Simulation summary

At the DFT-LDA level, tetragonal Al2CuIr (#123) ((100) biaxial strain, ε∥ = -3%, ε⊥ = 0) shows a theoretical band gap of 0.00 eV.
At the DFT-LDA level, RbFeCl3 (P63/mmc) shows a theoretical band gap of 0.00 eV.
According to GGA-PBE, orthorhombic RuOsB4 (#25) (under biaxial strain of -2% in the (001) plane) has a theoretical band gap of 0.00 eV.
At the HSE06@PBE level, monoclinic ZrS3 (#11) ((001) biaxial strain, ε∥ = +2%, ε⊥ = 0) shows a theoretical band gap of 2.28 eV. In experiments on unstrained ZrS3 (monoclinic, P21/m), the optical gap is 2.17 eV (single crystal, optical transmission).
At the DFT-LDA level, cubic Sr3AsBi (#221) shows a theoretical band gap of 0.00 eV.
According to HSE06 hybrid DFT, a sheet of Ge2SSe (on the lattice of Sn2SSe) has a theoretical band gap of 1.91 eV.
According to r2SCAN+D3(BJ), LiBGeO4 (I-4) (-2.4% biaxial strain in the (001) plane) has a theoretical band gap of 5.60 eV.
According to HSE06@PBE, a two-dimensional (2D) nanosheet of InCl (lattice fixed to that of InBr) has a theoretical band gap of 3.65 eV.
At the GGA-PBEsol level, rhombohedral As2GaAl2N5 (#160) shows a theoretical band gap of 0.00 eV.
According to HSE06 hybrid DFT, CdSc2S4 (P1) has a theoretical band gap of 3.20 eV. Measurements on CdSc2S4 (spinel, Fd-3m) find a band gap of 2.3 eV.
At the GGA-PBEsol level, cubic HgY (#221) shows a theoretical band gap of 0.00 eV.
At the r2SCAN+rVV10 level, hexagonal ordered Ti2Ge0.5Si0.5 (#187) shows a theoretical band gap of 0.00 eV.
At the GW (G₀W₀@PBE) level, Janus SnSSe (#156) (at 3 GPa) shows a theoretical band gap of 1.03 eV. Measurements on SnSSe (alloy, P-3m1) find a band gap of 1.59 eV (nanostructure, diffuse reflectance).
According to rev-vdW-DF2, cubic Mn2ZnTe4 (#227) (under biaxial strain of +1.6% in the (110) plane) has a theoretical band gap of 0.00 eV.
According to HSE06@PBE, CO2 (P42/mnm) (at 9 GPa) has a theoretical band gap of 2.49 eV.
At the GGA-PBE level, monoclinic NaKH4N2 (#6) (at 1.5 GPa) shows a theoretical band gap of 1.92 eV.